First-principles data

HSE06@PBE gives Sn2S3Se (space group P3m1) a calculated energy gap of 1.26 eV.
PET-OMat-S (machine-learned potential) predicts that MnNbP2 (space group P-3m1) has a lowest Γ-point phonon frequency excluding acoustic modes (imaginary reported as negative) of 188.2 cm-1.
DFT-PBEsol gives PdPtNi2Si4 (space group Pm) a DOS within ~0.2 eV of EF of 0.254 states/eV per atom.
hybrid DFT (HSE06) gives Li2ZrTeO6 (space group R3) a calculated min. direct gap of 5.115 eV.
DFT-PBEsol predicts that Co3NiSi8 (space group C2/m) (+1.5% (100) biaxial strain) has a cell volume per atom of 12.8 Å3/atom.
PET-MAD-S 1.6 (machine-learned potential) predicts that AgCu2Sn (space group Pm) (remark: without LO-TO splitting) has a highest-frequency Γ mode without LO–TO splitting of 196 cm-1.
DFT (r2SCAN) gives wurtzite InN (space group P63mc) (remark: without LO-TO splitting) a highest-frequency Γ mode without LO–TO splitting of 571 cm-1. Experimentally, InN (F-43m) has a highest zone-centre phonon of 457 cm⁻¹ (film, Raman scattering).
DFT-PBEsol predicts that cubic BN (remark: without LO-TO splitting) has a highest-frequency Γ mode without LO–TO splitting of 1047 cm-1. Experiment gives it a highest zone-centre phonon of 1055 cm⁻¹ (zinc blende, UV Raman).
DFT-PBEsol predicts that cubic double perovskite Ba2YNbO6 (-1% (111) biaxial strain) has a strain energy Es of 2.536 meV atom⁻¹ and an average in-plane stress (tensile positive) of -2.527 GPa.
DFT-PBEsol predicts that Ru2Ni5Ge2Si2 (space group P3m1) has a unit-cell parameter a of 3.965 angstrom, a lattice constant c of 10.10 angstrom, a density of 8.416 g/cm³ and a mean nearest-neighbour distance of 2.342 angstrom.
DFT-PBEsol gives Te5Se7 (space group P1) a cell volume per atom of 27.1 Å3/atom.
DFT (LDA) gives HfZrSnSe6 (space group P3m1) (remark: doubtful: the gap is so narrow that the bands may be crossed or inverted) a calculated energy gap of 0.10 eV.
DFT-PBE gives Cd2TeS (space group P-4m2) a directional harmonic mean hole mass ⟨1/mh*⟩⁻¹ of 0.159 m_0.
DFT-PBEsol gives VMo2GeSi5 (space group Cm) a calculated energy gap of 0.00 eV.
SCAN predicts that EuSrSeTe (space group R3m) (remark: doubtful) has a DOS within ~0.2 eV of EF of 0.272 states/eV per atom and a spin polarization near EF of 94.09 %.
DFT-PBEsol predicts that InAlSbAs (space group R3m) has a density of 4.901 g/cm³, a mean nearest-neighbour distance of 2.556 angstrom, a unit-cell parameter a of 4.337 angstrom, a lattice constant c of 21.12 angstrom and an average nearest-neighbor distance at the 4-coordinate Sb site of 2.699 angstrom.
PBE+D3(BJ) predicts that Ba3ZnP2S (space group P4/mmm) (at 0.5 GPa) has a calculated min. direct gap of 0.867 eV.
rVV10 gives WMo3Te8 (space group Imm2) (under uniaxial strain of -0.75% in the [001] direction) (remark: doubtful) a me* of 0.52 m_0.
DFT-PBE predicts that 2H-CuScO2 (space group P6_3/mmc) has an elastic modulus C33 of 358.0 GPa, an elastic modulus C44 of 21.00 GPa, a ν (Hill average) of 0.346, an isotropic aggregate VP of 6.651 km s⁻¹, a vt (polycrystal) of 3.228 km s⁻¹ and a Debye characteristic temperature from elastic data of 459.1 K.
DFT-PBEsol gives B1 ZnO (biaxially strained by +1.6% in the (001) plane, cell otherwise fixed) an ε(0) of 34.2. In the lab, unstrained ZnO (P63mc) shows a static permittivity of 8.75.
DFT-PBE gives Sn2Ge2SeS2Te (space group P1) (remark: doubtful: it includes the strain energy of another functional's geometry) a total energy with respect to the Pm configuration with 67% unlike-atom pairs of 2.350 meV atom⁻¹.
DFT-PBE gives Si3Ge2Sn (space group P3m1) a unit-cell parameter a of 4.063 angstrom, a lattice constant c of 10.02 angstrom, a density of 4.034 g/cm³, a mean nearest-neighbour distance of 2.456 angstrom, a distance from germanium to the closest atom in its first coordination shell of 2.411 angstrom and a maximum first-shell Ge–neighbour separation r_max of 2.575 angstrom.
DFT (r2SCAN) predicts that Nb2CN (space group Pmmn) (under uniaxial strain of +1% in the [001] direction) has a DOS within ~0.2 eV of EF of 0.400 states/eV per atom.
DFT-PBEsol gives LiTaO3 (space group Cmcm) (-2% (100) biaxial strain) a unit-cell parameter a of 6.702 angstrom, a cell parameter along the b axis of 7.376 angstrom, a lattice constant c of 5.523 angstrom, a density of 5.739 g/cm³, a mean nearest-neighbour distance of 1.883 angstrom and a distance from lithium to the closest atom in its first coordination shell of 1.890 angstrom. When unstrained LiTaO3 (trigonal, R3c) is measured, the density is 7.454 g/cm³ (298 K, X-ray density).
PBE+U gives NaFeW2O8 (space group P2/c) a magnetic moment per atom of 0.00 μB per atom.
r2SCAN+rVV10 predicts that NiPSe3 (space group R3) (+0.75% (0001) biaxial strain) has a (0001) out-of-plane strain of -0.450 %.
DFT (LDA) gives a sheet of GaTe (+2.4% biaxial strain in its plane) a lowest Γ-point phonon frequency excluding acoustic modes (imaginary reported as negative) of 42.65 cm-1.
DFT (r2SCAN) gives HfZrO4 (space group P-4m2) (+1.5% biaxial strain in the (100) plane) (remark: without LO-TO splitting) a highest-frequency Γ mode without LO–TO splitting of 657 cm-1.
DFT-PBE gives Cu4SnIn (space group F-43m) (under 8 GPa pressure) a cell volume per atom of 14.7 Å3/atom.
PET-OMat-S+D3(BJ) (machine-learned potential) predicts that CaCdI4 (space group P2/m) has a ΔEf of -1.40 eV per atom.
DFT (r2SCAN) gives cubic MoC (space group Fm-3m) a DOS within ~0.2 eV of EF of 0.616 states/eV per atom and a mean Fermi velocity ⟨vF⟩ of 6.118 10⁵ m/s.
PBE+U gives PbMnPtO4 (space group Pbam) a unit-cell parameter a of 6.346 angstrom, a cell parameter along the b axis of 9.853 angstrom and a lattice constant c of 6.431 angstrom.